{"compound": "Au₂TiHf", "space_group": "P4mm", "system": "(001) in-plane biaxial strain of -1.5%", "method": "r²SCAN", "near-Fermi-level density of states (DOS, window half-width ≈ 0.2 eV) [states/eV per atom]": 0.484, "average Fermi velocity [10⁵ m/s]": 4.672, "total energy per atom referenced to zero strain [meV atom⁻¹]": 4.901, "average in-plane normal stress (+ tensile, − compressive) [GPa]": -2.886}
{"compound": "Zn₃IrLa₄", "space_group": "P4/mmm", "method": "GGA-PBEsol", "E_f [eV/atom]": -0.3}
{"compound": "Sc3HfCu2", "space_group": "P4/mmm", "method": "optPBE-vdW", "E_f [eV/atom]": -0.2}
{"compound": "TaNb₃AsBi₃", "space_group": "Pmm2", "system": "-1.2% [010] uniaxial strain", "method": "r²SCAN", "a-axis lattice constant [Å]": 3.708, "b [Å]": 3.679, "cell parameter along the c axis [Å]": 12.68, "density [g/cc]": 11.15, "average nearest-neighbour interatomic distance [Å]": 2.778, "shortest Ta–neighbor distance in the first coordination shell [Å]": 2.844}
{"compound": "TiSrLi₂O₄", "space_group": "I4̄2m", "method": "PBEsol+D3(BJ)", "bulk elastic modulus [GPa]": 93}
{"compound": "2H-MoTe₂", "system": "at 2 GPa", "method": "PBEsol+DMFT", "calculated energy band gap [eV]": 0.6, "expt.": "MoTe2 (2H hexagonal, P63/mmc) at ambient pressure: band gap 0.83 eV"}
{"compound": "PdRuYLa", "space_group": "F4̄3m", "method": "PET-OMat-S (machine-learned potential)", "E_f [eV/atom]": -0.5}
{"compound": "zinc-blende MgTe", "method": "HSE", "calculated energy band gap [eV]": 3.3, "expt.": "band gap 3.6 eV"}
{"compound": "SnScTe", "space_group": "P4/nmm", "system": "(001) in-plane biaxial strain of +0.5%", "method": "TM", "calculated energy band gap [eV]": 0.0}
{"compound": "Co4SnGe7", "space_group": "P-43m", "method": "HSE", "near-Fermi-level density of states (DOS, window half-width ≈ 0.4 eV) [states/eV per atom]": 0.420, "highest phonon frequency at q = 0 for the cell used in the calculation [cm-1]": 261.0, "excess enthalpy over a mechanical mixture of Fm3̄m CoSn₂ and Fm3̄m CoGe₂ [meV atom⁻¹]": 26.62}
{"compound": "NiCu₂Pt₃Nb₆", "space_group": "C2/m", "method": "r²SCAN", "mean separation ⟨d⟩ between nickel and its 12 closest neighbors [Å]": 2.787, "mean separation ⟨d⟩ between copper and its 12 closest neighbors [Å]": 2.797}
{"compound": "Al₃GaAs₂Sb₂", "space_group": "P3m1", "system": "applied [0001]–[112̄0] shear of +2.25%", "method": "r²SCAN", "frequency of the lowest Γ-point optical mode (negative values denote imaginary frequencies) [cm-1]": 44.61}
{"compound": "AlZnNi", "space_group": "Imma", "method": "GGA-PBEsol", "E_f [eV/atom]": -0.3}
{"compound": "Li3BiS4", "space_group": "I-42m", "method": "rev-vdW-DF2", "E_f [eV/atom]": -0.8}
{"compound": "GaCdSbTe", "space_group": "R3m", "system": "(0001) plane strained biaxially by +2.25%, remaining dimensions unchanged", "method": "GGA-PBEsol", "total energy per atom referenced to zero strain [meV atom⁻¹]": 9.178, "average in-plane normal stress (+ tensile, − compressive) [GPa]": 2.124}
{"compound": "Ag₂CaGeSi", "space_group": "I4mm", "method": "DFT-LDA", "average volume per atom [A^3/atom]": 19}